niobium monoxide (NbO) (space group Pm-3m, no. 221) by PBE => shear modulus 148.9 GPa, modulus of elasticity in tension 371 GPa
Co2GaMnMo2 (space group R-3m, no. 166) by r²SCAN => net magnetization 0.81 μ_B/atom
Co15Fe2Y2 (space group R-3m, no. 166) by r²SCAN => theoretical bandgap 0.00 eV
RbMnCl4 (space group R-3) by r2SCAN+U+rVV10 => compression modulus 19 GPa
F12LaSb3 (space group P1, no. 1) by r2SCAN+D3 => volumetric mass density 4.78 g/cm^3
Br3I4La8 (space group P-6m2, no. 187) by r²SCAN => volume 33.1 Å3/atom
C15 CaPd2 (space group Fd-3m, no. 227) by r²SCAN => shear modulus 40 GPa, modulus of elasticity in tension 106 GPa
rocksalt erbium arsenide by r²SCAN => ΔE_f -1.80 eV atom⁻¹ [expt.: formation enthalpy -75.6 kcal/mol (NaCl structure)]
Li4Sb2S5 (space group C2/m) by HSE06 => theoretical bandgap 0.70 eV
CsKCl2 (space group Fm-3m) by r2SCAN0 => volume 31.7 Å3/atom
Rb2HfZr3O9 (space group P21/m) by r²SCAN => theoretical minimum direct energy gap 4.05 eV
BaFe2S3 (space group Cmcm, no. 63) by r2SCAN+rVV10 => site magnetic moment (max.) 3.04 μB, J_s 0.00 T, energy change from FM to the most stable non-FM ordering -195 meV per magnetic atom [expt.: ordered moment 1.043 μB (single crystal, for Fe, 4 K, single-crystal neutron diffraction)]
LaBiCu2S4 (space group P21) by HSE06 => theoretical bandgap 2.02 eV
CsPaSe3 (space group P6_3/mmc, no. 194) by r2SCAN+rVV10 => net magnetization 0.00 μ_B/atom
Ba3O3Rb (space group I4/mmm, no. 139) by r²SCAN => volume 32.3 Å3/atom
CsS4SbSi (space group P2_1, no. 4) by PBE => volume 30.3 Å3/atom
ThCr2Si2-type Co2ScSi2 by PBE => volumetric mass density 5.32 g/cm^3, energy above the convex hull of competing phases -39 meV atom⁻¹, E_coh 5.44 eV atom⁻¹, total DOS at the Fermi energy 0.53 per eV per atom
dicalcium nitride (Ca2N) (space group P6_3/mmc, no. 194) by r2SCAN+rVV10 => volumetric mass density 2.17 g/cm^3, E_coh 3.99 eV atom⁻¹, total DOS at the Fermi energy 0.259 per eV per atom
TlBa2BiTe4 (space group C2/m) by r²SCAN => volumetric mass density 6.26 g/cm^3, energy above the convex hull of competing phases 79 meV atom⁻¹
LiSc2Si2 (space group P4/mbm, no. 127) by r²SCAN => net magnetization 0.00 μ_B/atom
La4N2S3 (space group Pnnm, no. 58) by HSE06 => theoretical minimum direct energy gap 2.47 eV
CuRb2Se4V (space group Fddd, no. 70) by HSE06 => theoretical bandgap 1.96 eV
beta-copper(I) iodide (space group P-3m1, no. 164) by HSE06 => theoretical minimum direct energy gap 2.95 eV [expt.: CuI (F-43m): band gap 3.0 eV]
Cs5Nb2S4Br9 (space group Immm) by HSE06 => theoretical bandgap 2.77 eV
CeN3Nb (space group P2_1/m, no. 11) by r²SCAN => volumetric mass density 5.86 g/cm^3, E_coh 6.40 eV atom⁻¹
Li2ZnBe2Se4 (space group P-4m2) by r2SCANh => volume 18.3 Å3/atom
B6Ta2Ti (space group P6/mmm, no. 191) by r²SCAN => volume 8.9 Å3/atom
Al2LiNaSe4 (space group Amm2, no. 38) by HSEsol => volume 23.2 Å3/atom
Li2V5F12 (space group P312) by PBE => J_s 0.47 T, energy change from FM to the most stable non-FM ordering -83 meV per magnetic atom
carbonyl sulfide (COS) (space group R3m, no. 160) by HSE06 => theoretical minimum direct energy gap 6.28 eV
B1 vanadium carbide by r²SCAN => volumetric mass density 5.87 g/cm^3, E_coh 6.68 eV atom⁻¹, total DOS at the Fermi energy 0.537 per eV per atom [expt.: density 5.77 g/cm³ (specific gravity), cohesive energy 6.865 eV per atom (NaCl-type)]
AlCuSe4Si (space group I-4, no. 82) by HSE06 => ΔE_f -0.68 eV atom⁻¹